Simulation summary

Compound  Symmetry  Case  lab value  Method  Remark  Result
rock-salt BaTe  Fm-3m  -  -  PET-OMat-S+D3(BJ) (machine-learned potential)  without LO-TO splitting  top optical phonon 95 cm⁻¹
Sr4RhMnO8  P4/mmm  -  -  DFT (r2SCAN)  -  largest spin moment on one atom 2.980 μB
WMoGeSi3  Amm2  +1% uniaxial strain along [100]  -  DFT (PBE)  -  calculated band gap 0.0 eV
ZrGeSiS6  P2  -  -  DFT (PBE)  doubtful  hole mass (harmonic mean over directions) 1.280 m_e
M'-YTaO4  P2/c  started as P2/c  volume 12.25 Å³/atom (diffraction)  MACE-MPA-0 (machine-learned potential)  -  volume 13 Å³ per atom
SnSi3  P3m1  at 3 GPa  -  DFT (r2SCAN)  -  lattice constant a 3.951 Å; lattice constant c 26.58 Å; density 3.751 g/cm³; mean distance to the nearest neighbour 2.406 Å; shortest distance from Sn to its first shell of neighbours 2.493 Å; longest distance from Sn to its first shell of neighbours 2.684 Å
HfSnSe2Te2  Pm  +1.2% biaxial strain in the (100) plane  -  rev-vdW-DF2  -  density of states within about 0.2 eV of the Fermi level 0.332 states/eV per atom; energy relative to the unstrained cell 2.047 meV/atom; mean in-plane stress, positive in tension 0.880 GPa
GaAsP2  -  2D form, +1.5% uniaxial strain along a shortest lattice vector  -  DFT (r2SCAN)  doubtful  electron affinity 5.4 eV